crystal, space group, system, functional, remark, result, experimental value
ordered Mg0.5Cd0.25Zn0.25Se, P4/mmm, -, SevenNet-l3i5 (machine-learned potential), -, minimum optical phonon frequency ω_min at the Γ point (imaginary modes negative) -81.69 1/cm, -
Na2PtZn, P4/mmm, -, DFT-PBEsol, doubtful, mean magnitude of the group velocity on the Fermi surface 8.578 10⁵ m/s, -
Mg4PbSiO8, F-43m, +3% biaxial strain in the (111) plane, DFT-PBEsol, -, strain-induced change in total energy 15.37 meV atom⁻¹; average in-plane stress (tensile positive) 7.553 GPa, -
BaCl2, P-3m1, -, r²SCAN+D3(BJ), -, average volume per atom 35.1 Å^3/atom, BaCl2 (Fm-3m): volume 32.95 Å³/atom (diffraction)